DFT results

## AgAl3As2Se2 [P-4m2]
r²SCAN results
volume: 24 Å³/atom

## zinc hexafluorostannate [R-3]
r²SCAN+rVV10 results
volume: 13 Å³/atom
experiment: volume 13.55 Å³/atom (diffraction)

## HgPo [Fm-3m]
r²SCAN results
volume: 31 Å³/atom
experiment: volume 30.52 Å³/atom (diffraction)

## BaCaPb [Pnma]
r²SCAN results
volume: 39 Å³/atom